Calculated properties

Within GGA-PBEsol, the nickel zinc silicide Ni3ZnSi2 (P6/mmm) is found to have a volume of 12.8 Å^3/atom.
Ca4OS3 (Pmn21) was studied in GGA-PBEsol, where its frequency of the lowest Γ-point optical mode (negative values denote imaginary frequencies) equals 41.73 cm⁻¹.
the potassium sodium tin fluoride KNaSnF6 (P312) was studied in r²SCAN (remark: without LO-TO splitting), where its top zone-centre optical mode equals 561 cm⁻¹.
Pb2SnGeAs4 (I-4) was studied in TM (remark: doubtful: it relaxed to a cell whose proportions differ from the given one's by over 8%), where its formation energy per atom equals 0.09 eV/atom.
Within HISS, the scandium indium yttrium nitride ScInY2N4 (C2/m) is found to have a calculated direct gap Eg,dir of 2.885 eV, a polycrystalline shear modulus in the Voigt-Reuss-Hill approximation of 121.2 GPa, an E_Hill of 301.4 GPa, a Voigt-Reuss-Hill Poisson ratio ν_VRH of 0.244, a longitudinal wave velocity of the polycrystalline aggregate of 7.561 km/s and a S-wave velocity of the polycrystalline material of 4.402 km/s.
Within GGA-PBEsol, C15 YbCo2 is found to have a calculated Eg of 0.00 eV.
Within PET-OMat-S (machine-learned potential), Ni4Ag intermetallic (R-3m) (at the lattice parameters of Pd4Ag) (remark: without LO-TO splitting) is found to have a top zone-centre optical mode of 182 cm⁻¹.
the beryllium zinc sulfide BeZnS2 (P-4m2) was studied in HSE06+D3(BJ), where its calculated direct gap Eg,dir equals 4.166 eV.
Experimentally, unstrained KNbO3 (P4mm) has a volume of 12.98 Å³/atom (diffraction). Within LAK, rhombohedral KNbO3 ((0001) in-plane biaxial strain of +2%) is found to have a volume of 14.0 Å^3/atom.
Within GGA-PBEsol, the vanadium titanium oxide V4TiO8 (C2/m) (remark: not the ground state) is found to have a density of states N(E) averaged over approximately EF ± 0.4 eV of 0.665 states/eV per atom, a spin polarisation of the electronic states near the Fermi level of 61.48 % and a maximum local spin moment of 1.380 μ_B.
In4AlAs3Sb2 (R3m) was studied in HSE, where its density of states N(E) averaged over approximately EF ± 0.2 eV equals 0.022 states/eV per atom.
TaPdNi2Ge2 (P4mm) was studied in SCAN, where its magnetization M equals 0.11 μB/atom.
the tantalum molybdenum nitride TaMo2N3 (R32) was studied in HSE12s, where its density of states N(E) averaged over approximately EF ± 0.4 eV equals 0.426 states/eV per atom, its polycrystalline shear modulus in the Voigt-Reuss-Hill approximation equals 218.4 GPa, its E_Hill equals 553.7 GPa, its maximum zone-centre vibrational frequency of the computational cell equals 578.4 cm⁻¹, its energy of mixing ΔE_mix (reference states: MoN and TaN, both in space group P-6m2) equals -8.988 meV atom⁻¹ and its Voigt-Reuss-Hill Poisson ratio ν_VRH equals 0.268.
CoNiCuSn2 (P3m1) (+2% biaxial strain in the (11-20) plane, other dimensions held) was studied in GGA-PBEsol (remark: without LO-TO splitting), where its top zone-centre optical mode equals 257 cm⁻¹.
Within r²SCAN, TaV intermetallic (Pm-3m) (1:1 superlattice) is found to have a density of states N(E) averaged over approximately EF ± 0.4 eV of 1.557 states/eV per atom, a Drude plasma energy ħω_p averaged over directions of 8.189 eV and a mean ρ0 × λ over crystal directions of 3.946 10⁻¹⁶ Ω m².
Within SevenNet-l3i5 (machine-learned potential), Hf3Ru2Cu intermetallic (P4/mmm) is found to have a K0 of 161 GPa.
Lu2Nb2S3O5 (P1) was studied in HSE, where its calculated Eg equals 2.39 eV.
Within GGA-PBEsol, the lead silver oxide PbAgO2 (P4/mmm) is found to have a Debye temperature from elastic wave velocities of 275.9 K.
Experiment gives unstrained LiO (P63/mmc) an optical gap of 3.0 eV (powder, 295 K, UV/Vis diffuse reflectance). Within WC, Föppl-structure LiO ((11-20) in-plane biaxial strain of +2%) is found to have a calculated direct gap Eg,dir of 2.032 eV.
Within SG4, BaSrAg4 intermetallic (Immm) is found to have a volume of 27.0 Å^3/atom.
BaPtZn intermetallic (P63/mmc) (-1% [11-20] uniaxial strain) was studied in r²SCAN, where its volume equals 26.0 Å^3/atom.
the yttrium hafnium nitride YHf2N3 (P-3m1) (+1% [0001] uniaxial strain) was studied in HSE, where its volume equals 12.4 Å^3/atom.
Within GGA-PBEsol, the beryllium magnesium telluride BeMg3Te4 (P-43m) is found to have a calculated Eg of 2.37 eV.
Within r²SCAN, CN (Pnnm) ((010) in-plane biaxial strain of -0.5%) is found to have a frequency of the lowest Γ-point optical mode (negative values denote imaginary frequencies) of 307.2 cm⁻¹, a direction-averaged lattice contribution to the thermal conductivity at room temperature of 491.8 W/mK and a κl,avg (300 K, no isotope scattering) of 502.1 W/mK.